Computed values

With PBEsol+D3(BJ), we obtain for CdMgS₂ (R3m) a cell volume per atom of 22.9 Å³ per atom. With hybrid DFT (HSE06), we obtain for stannite SnCdAg₂S₄ a cell volume per atom of 24.8 Å³ per atom. With hybrid DFT (HSE06), we obtain for BiLi₄K₂Sb (Pmm2) (-0.75% uniaxial strain along [001]) a cell volume per atom of 28.2 Å³ per atom. Calculations on Sr₄SeTe₃ (Cmmm) with DFT (PBEsol) yield a cell volume per atom of 34.6 Å³ per atom. Calculations on PtCoBaP₂ (I4̄m2) with DFT (PBEsol) yield a cell volume per atom of 18.7 Å³ per atom. With vdW-DF3-opt1, we obtain for SrMgS2O8 (R-3) a cell volume per atom of 11.5 Å³ per atom. Calculations on InRh2Si (P4/mmm) with optPBE-vdW yield a cell volume per atom of 15.2 Å³ per atom. With DFT-LDA, we obtain for Cl3F (Cmc21) (at 2 GPa) a cell volume per atom of 18.3 Å³ per atom. Calculations on B3N2As (C222) with GFN1-xTB (tight binding) yield a cell volume per atom of 8.3 Å³ per atom. Calculations on TiZrSe₃Te (P3m1) with rVV10 yield a cell volume per atom of 25.7 Å³ per atom. Calculations on Zn₂CdMgSe₄ (I4̄2m) with PET-MAD-S 1.6+D3(BJ) (machine-learned potential) yield a cell volume per atom of 24.6 Å³ per atom. With DFT (PBEsol), we obtain for TaZrSi (I4/mmm) a cell volume per atom of 17.7 Å³ per atom. Calculations on CuMg₂Sr (R3m) with DFT (PBEsol) yield a cell volume per atom of 26.2 Å³ per atom. With MACE-MPA-0 (machine-learned potential), we obtain for Ti₂Hf₃Sc (P6̄2m) a cell volume per atom of 20.7 Å³ per atom. With PET-OMAD-S (machine-learned potential), we obtain for MgCd2S3 (P3m1) a cell volume per atom of 24.0 Å³ per atom. In the lab, BCl3 (P63/m) at ambient pressure shows a volume of 26.21 Å³/atom (diffraction). With rVV10, we obtain for BCl₃ (P6₃/m) (at 3 GPa) a cell volume per atom of 20.7 Å³ per atom. Calculations on RuWV₄ (P4/mmm) with r²SCAN+SOC yield a cell volume per atom of 13.6 Å³ per atom. In experiments on unstrained GaAgS2 (I-42d), the volume is 21.15 Å³/atom (diffraction). With MACE-MPA-0 (machine-learned potential), we obtain for chalcopyrite GaAgS₂ (-4.5% biaxial strain in the (001) plane) a cell volume per atom of 21.6 Å³ per atom. With DFT (r2SCAN), we obtain for SnMgSe₃ (R3̄) a cell volume per atom of 24.6 Å³ per atom. With DFT (r2SCAN), we obtain for Mo₃W₂Ta₄ (P3̄m1) a cell volume per atom of 16.6 Å³ per atom. Calculations on WNbVC₃ (I4mm) (+0.5% uniaxial strain along [100]) with r²SCAN+SOC yield a cell volume per atom of 10.3 Å³ per atom. Calculations on ScSeF (C2/m) (+0.75% biaxial strain in the (001) plane) with HSE06+D3 yield a cell volume per atom of 18.0 Å³ per atom. Calculations on LaTaSe4 (Cmc21) with SG4 yield a cell volume per atom of 24.7 Å³ per atom. With DFT (PBEsol), we obtain for FeN₄ (P1̄) a cell volume per atom of 7.2 Å³ per atom.